Simulation summary

SnGe3Si2N8 (Pm, no. 6), uniaxially strained by +2.4% along [100], zero transverse strain; mBJ; calculated band gap: 3.2 eV
trigonal tellurium (P3_121, no. 152); HSE06+D3(BJ); calculated band gap: 0.6 eV; vs observed: band gap = 0.34 eV (298 K)
NiPb2 (Pnnm); RPBE; calculated band gap: 0.0 eV
PtGe (P63/mmc); MS2; calculated band gap: 0.0 eV; vs observed: PtGe (B31, Pnma): band gap = 0 eV (a metal, no gap)
BaSrZr2O6 (P4/mmm), at 3 GPa; DFT-PBE; calculated band gap: 3.4 eV
CdGeSi2O7 (C2, no. 5); DFT-r2SCAN; calculated band gap: 3.5 eV
AgGaSeS (I2_12_12_1, no. 24); PBE0; calculated band gap: 2.3 eV; vs observed: AgGaSeS (alloy, I-42d): band gap = 2.33 eV (nanostructure, UV-vis absorption edge extrapolation)
Sr3TiRuO7 (I4mm, no. 107); r²SCAN+rVV10; calculated band gap: 0.0 eV
ZrGeTe (P4/nmm), +2.4% uniaxial strain along [001]; PBE+D3(BJ); calculated band gap: 0.0 eV; vs observed: unstrained ZrGeTe (tetragonal ZrSiS-type (PbFCl-type), P4/nmm): band gap = 0 eV (metallic, no gap)
NbW2ReS8 (Pmm2); TPSS; calculated band gap: 0.0 eV
InGaPSb (Pmm2), -1.2% biaxial strain in the (100) plane; DFT-r2SCAN; calculated band gap: 0.2 eV
ordered MoS1.5Se0.5, free-standing 2D crystal, isotropic in-plane strain of -2.4%; HSE06@PBE; calculated band gap: 2.2 eV
wurtzite beryllium selenide; PBE+D2; calculated band gap: 3.3 eV; vs observed: BeSe (F-43m): band gap = 4.0 eV
HfTi3Ge2Si6 (P2, no. 3), -0.75% equibiaxial strain in (001); DFT-PBE; calculated band gap: 0.0 eV
Au7Cu (C2/m, no. 12), +2% equibiaxial strain in (100); DFT-PBEsol; calculated band gap: 0.0 eV
silicon carbide (P6_3mc, no. 186); HSE06@PBE; calculated band gap: 2.9 eV; vs observed: SiC (phase not stated): band gap = 2.86 eV (single crystal, 300 K, optical absorption)
HfWN2 (P-6m2), on the lattice of TiWN2; DFT-r2SCAN; calculated band gap: 0.0 eV
antimony(III) oxide (Fdd2, no. 43); HSEsol; calculated band gap: 3.8 eV; vs observed: Sb2O3 (senarmontite, Fd-3m): band gap = 4.2 eV
Sc2WN2O2 (P-6m2, no. 187); DFT-HSE06; calculated band gap: 0.0 eV
Cu3AgN (Pm-3m, no. 221); rVV10; calculated band gap: 0.0 eV
HfMoO5 (C2, no. 5), pressurized to 8 GPa; DFT-r2SCAN; calculated band gap: 2.3 eV
GeFe2O4 (Fd-3m, no. 227); PW91; calculated band gap: 0.0 eV; vs observed: optical gap = 2.3 eV (spinel, single crystal, approximate, optical absorption edge)
stishovite (silicon dioxide) (P4_2/mnm, no. 136), [110] axis strained uniaxially by +2.4%; HSE06@PBE; calculated band gap: 6.9 eV; vs observed: unstrained SiO2 (P42/mnm): optical gap = 8.75 eV (single crystal, 290 K, optical absorption threshold)
GeBi4Te7 (P-3m1, no. 164), [0001] axis strained uniaxially by -1.5%; DFT (LDA); calculated band gap: 0.2 eV; vs observed: unstrained GeBi4Te7 (P-3m1): band gap = 0.22 eV (0 K)